| formula | symmetry | system | functional | remark | result | experiment |
|---|---|---|---|---|---|---|
| HfZr2TiN4 | P2/m | - | optB88-vdW | - | average DOS within approximately ±0.4 eV of the Fermi level 0.354 states/eV per atom | - |
| orthorhombic VTaO5 | Pmc2_1 | - | PBEsol | - | volume 11.8 Å³/atom | VTaO5 (Pnma): volume 16.19 Å³/atom (diffraction) |
| rhombohedral Ta3CN2 | R32 | - | rVV10 | - | volume 11.4 Å³/atom | - |
| trigonal NiFe2 | P-3m1 | (0001) surface, 12.1 Å thick film | revPBE | doubtful: it includes the strain energy of another functional's geometry | surface formation energy 1.94 J/m^2 | - |
| monoclinic Co3PtPd2O6 | C2/m | (100) surface, 12.7 Å thick film | LDA | - | surface formation energy 2.47 J/m^2 | - |
| monoclinic PtSnS4 | P2/m | freestanding sheet, 3 ML | PBE+D3(BJ) | - | hole effective mass (harmonic mean over directions) 0.903 m_e | - |
| alpha-GeSe | Pnma | sheet, 2 layers | rev-vdW-DF2 | doubtful | cleavage energy E_cl 0.48 J/m^2 | - |
| orthorhombic TaTiGe2 | Amm2 | - | PET-OMat-S (machine-learned potential) | doubtful | G_Hill 37.76 GPa; VRH Young's modulus 103.9 GPa; polycrystalline Poisson's ratio ν (Hill average) 0.375; longitudinal sound velocity v_l (polycrystalline) 4.517 km s⁻¹; aggregate shear-wave velocity V_S 2.018 km s⁻¹; elastic Debye temperature θ_D 264.9 K | - |
| epsilon-SnAg3 | Pmmn | - | WC | - | average DOS within approximately ±0.4 eV of the Fermi level 0.279 states/eV per atom | - |
| rhombohedral GaAgNBr | R3m | (11-20) surface, 5.0 Å thick film | r2SCAN | - | ionisation energy 5.61 eV | - |
| trigonal Al3Ga3N5P | P3m1 | - | PBEsol+D3(BJ) | - | average DOS within approximately ±0.4 eV of the Fermi level 0.057 states/eV per atom | - |
| tetragonal Zr3GeO8 | I-42m | neutral Vac_Zr (8-fold site), supercell size: 24 atoms, reference: pure elements | PBE | - | formation enthalpy 16.60 eV | - |